First-principles data

Formula	Space group	Case	Method	Remark	Result	experiment
(001)-oriented rock salt InN surface	-	t_film = 13.9 Å	DFT-PBE	doubtful: it includes the strain energy of another functional's geometry	γ_surf 0.70 J m-2	-
(100)-oriented YBiO₂Te surface	I4mm, No. 107	t_film = 3.9 Å	DFT (LDA)	-	γ_surf 0.79 J m-2	-
tolbachite (CuCl₂)	C2/m, No. 12	2D form, 2 ML	LDA+U	-	largest single-site spin moment (m_max) 0.547 Bohr magnetons	-
(100)-oriented ordered MnSi₀.₅Ge₀.₅ surface	P2₁, No. 4	t_film = 13.8 Å	DFT-PBE	-	electron work function 4.30 eV	-
TiMoS2Se2	P3m1	neutral Ti-on-Mo antisite, 24-atom cell	GFN1-xTB (tight binding)	doubtful: it relaxed to a cell whose proportions differ from the given one's by over 8%	density of electronic states g(E) within roughly 0.4 eV on either side of the Fermi level 0.757 states/eV per atom	-
(110)-oriented TeSe surface	P4/mmm, No. 123	t_film = 17.2 Å	optB88-vdW	doubtful	density of electronic states g(E) within roughly 0.2 eV on either side of the Fermi level 0.662 states/eV per atom	-
(101̄0)-oriented VScC₂ surface	R3̄m, No. 166	t_film = 3.5 Å	DFT-PBE	-	electron work function 3.11 eV	-
(112̄0)-oriented Cd₂NF surface	R3̄m, No. 166	t_film = 6.9 Å	PW91	doubtful: it includes the strain energy of another functional's geometry	γ_surf 0.80 J m-2	-
ReMoS₃Te	P3m1, No. 156	Cl atom occupying a S lattice site (site 3 of 3), doped with 16.7% chlorine	DFT (LDA)	-	density of electronic states g(E) within roughly 0.4 eV on either side of the Fermi level 0.470 states/eV per atom	-
(112̄0)-oriented NbCuO₃ surface	R3̄c, No. 167	t_film = 10.3 Å	DFT-PBE	-	electron affinity (EA) 4.75 eV	-
TaMoS₄	P6̄m2, No. 187	As atom occupying a S lattice site (next to 3 Ta), 1 out of 16	DFT-PBE	-	density of electronic states g(E) within roughly 0.4 eV on either side of the Fermi level 0.365 states/eV per atom	-
(001)-oriented rock salt ZrN surface	-	t_film = 9.2 Å	DFT-PBE	-	γ_surf 1.41 J m-2	-
LaFeSi	P4/nmm	(100) surface, 10.1 Å film	r2SCAN+rVV10	-	density of electronic states g(E) within roughly 0.2 eV on either side of the Fermi level 1.116 states/eV per atom	-
Na3VO4	I-42m	neutral V vacancy, 32-atom cell	DFT-r2SCAN	-	computed largest gap near E_F 1.231 eV; computed energy gap between occupied and unoccupied states 0.912 eV	-
In₂Y₃N₅	R3̄m, No. 166	Pb atom occupying an In lattice site, 1 out of 6	DFT (LDA)	doubtful: it includes the strain energy of another functional's geometry	substitution energy E_sub 2.12 eV	-
stishovite (SiO2)	P42/mnm	(101) surface, 11.3 Å film	rVV10	doubtful: it includes the strain energy of another functional's geometry	γ_surf 2.15 J m-2	SiO2 (amorphous): mean surface energy = 0.27 J/m² (surface enthalpy)
A-type La₂O₃	-	neutral O monovacancy (6-fold site), O-rich limit, 30-atom supercell	MACE-MPA-0 (machine-learned potential)	-	ΔE_f 6.06 eV	-
Al₂BiLuO₆	R3, No. 146	-	DFT-PBE	-	aggregate compressional wave velocity V_P 5.697 km/s; aggregate shear-wave velocity V_S 3.335 km/s; elastic-constant Debye temperature T_D 496.9 K	-
Al₂GaSb₃	Imm2, No. 44	Sn atom occupying a Sb lattice site (next to 2 Al and 2 Ga), 1 out of 15	DFT-PBEsol	-	lattice parameter along the a axis 4.347 Å; unit cell dimension b 13.01 Å; cell parameter along the c axis 6.173 Å; mean distance between the dopant and its 4 nearest neighbours 2.630 Å; relative change in mean atomic volume 0.021 %	-
C	R3̄m, No. 166	2D form, 2 ML	DFT-PBE	-	electron work function 4.45 eV	C (graphene, P63/mmc): work function = 4.39 eV (monolayer, threshold X-PEEM)
AlCu₂ScO₄	P3̄m1, No. 164	neutral Sc monovacancy, 32-atom simulation cell	LAK	-	computed largest gap near E_F 1.811 eV; computed energy gap between occupied and unoccupied states 0.000 eV	-
YLaO₃	P3m1, No. 156	-	DFT-HSE06	-	computed largest gap near E_F 5.594 eV; computed energy gap between occupied and unoccupied states 5.594 eV	-
Mo₃Se₂S₄	-	neutral Se monovacancy in a sheet, 36-atom simulation cell	RPBE	doubtful	ionization energy 5.45 eV	-
Sn3Ge3N8	R3	neutral Ge-on-Sn antisite, 28-atom cell	DFT-PBE	-	average displacement of first-nearest-neighbor atoms away from the defect site -0.167 Å; greatest distance moved by any host atom 0.193 Å	-